First-principles data

r²SCAN+D4 predicts that HS3Cl3F2 in P1 (no spin) has an atomic volume of 22 A^3/atom.
r²SCAN gives Er₂AlGe₂ in Immm, no. 71 an atomic volume of 21 A^3/atom.
r²SCAN predicts that NaCu₄Se₄ in P6₃/mmc, no. 194 has an atomic volume of 19 A^3/atom.
r²SCAN+rVV10 gives TlReSe₂ in R3, no. 146 an atomic volume of 28 A^3/atom.
HSE gives CsK₂Lu₃O₆ in P3̄m1, no. 164 an atomic volume of 16 A^3/atom.
GGA-PBE predicts that Be3CO2N2 in P-4m2 has an atomic volume of 7 A^3/atom.
r²SCAN predicts that Mg₄Se₃ in P4̄3m, no. 215 has an atomic volume of 27 A^3/atom.
GGA-PBE gives As in I4/mmm, no. 139 an atomic volume of 21 A^3/atom. As measured, As (R-3m) has a volume of 21.33 Å³/atom (78 K, diffraction).
r²SCAN predicts that LiFe₂CuAs₂ in P4/nmm, no. 129 has an atomic volume of 14 A^3/atom.
r²SCAN+U gives AlVO4 in Imma (no spin) an atomic volume of 10 A^3/atom.
r²SCAN gives Nb₂O₅ in C2/m, no. 12 an atomic volume of 13 A^3/atom. When it is measured, the volume is 14.64 Å³/atom (diffraction).
r²SCAN+U+rVV10 predicts that K2FeBr4 in P-1 has an atomic volume of 33 A^3/atom.
r²SCAN predicts that SrPtGe in Pnma has an atomic volume of 22 A^3/atom.
GGA-PBE predicts that HfPd in Cmcm has an atomic volume of 19 A^3/atom.
GGA-PBE predicts that BaFeAs₂ in P2₁/m, no. 11 has an atomic volume of 24 A^3/atom.
r²SCAN gives LiHB₂O₄ in Pc, no. 7 an atomic volume of 7 A^3/atom.
HSEsol predicts that CsTlSn₂Te₆ in P1, no. 1 has an atomic volume of 39 A^3/atom.
r²SCAN+rVV10 gives AgHgSCl in Pbam, no. 55 an atomic volume of 24 A^3/atom.
r²SCAN gives Na₅AuI₄ in I4/mmm, no. 139 an atomic volume of 32 A^3/atom.
r²SCAN+rVV10 predicts that ScInTe₃ in Fddd, no. 70 has an atomic volume of 31 A^3/atom.
r²SCAN predicts that LaAlGe in I4₁md, no. 109 has an atomic volume of 24 A^3/atom. In the lab, it shows a volume of 23.23 Å³/atom (diffraction).
r²SCANh predicts that MgSnO3 in R3c has an atomic volume of 11 A^3/atom.
r²SCAN+rVV10 predicts that RbLuOF2 in Pmma (no spin) has an atomic volume of 17 A^3/atom.
GGA-PBE predicts that MnCuSb₆Te₂ in P3̄m1, no. 164 has an atomic volume of 31 A^3/atom.